crystal & space group & case & functional & result & expt. \\
\hline
ZnSiSb2 & P3m1 & - & LDA & formation energy per atom 0.2 eV/atom & - \\
PdSbSe & P2_13 & neutral selenium vacancy defect, 24-atom supercell, referenced to the pure elements & GGA-PBEsol & formation energy 1.9 eV & - \\
ordered Mg0.25Zn0.75Se & P-43m & - & PET-OMAD-S (machine-learned potential) & transverse elastic wave velocity in the polycrystal 2.217 km s⁻¹; θD from elastic constants 258.8 K & - \\
Cu3Sn & P6_3/mmc & neutral copper antisite on the tin site, supercell size: 24 atoms & LDA & electronic DOS in a window of about ±0.4 eV centered on the Fermi energy 0.289 states/eV per atom & - \\
ordered Cd0.5Zn0.5S0.5Se0.5 & Pmm2 & silver dopant on a cadmium site, 1 out of 8 & GGA-PBEsol & calculated largest gap near EF 0.789 eV; calculated gap between the highest occupied and lowest unoccupied levels 0.000 eV & Cd0.5Zn0.5S0.5Se0.5 (wurtzite, P63mc): band gap = 2.43 eV (film, 300 K, optical transmission) \\
ordered CdTe0.25S0.25Se0.5 & Pm & - & Stillinger-Weber (force field) & mixing enthalpy with respect to R3m Cd2SSe and R3m Cd2TeSe 10.36 meV/atom & - \\
Ca3NSb & Pm-3m & - & GGA-PBEsol & a 4.810 Å; ρ_calc 3.819 g/cm3; average nearest-neighbor distance ⟨dNN⟩ 2.604 Å; avg. distance from N to its 6 NNs 2.405 Å & a = 4.854 Å (powder X-ray diffraction) \\
Al4GeO8 & C2/m & - & rigid-ion Morse (force field) & frequency of the lowest Γ-point optical mode (negative values denote imaginary frequencies) 175.7 cm⁻¹ & - \\